Benchmark for C12H12N2O8U (P-1)

Volume
- experiment: 10.54 Å³/atom (296 K, diffraction)
- calculated, r²SCAN+rVV10: 9.69 Å³/atom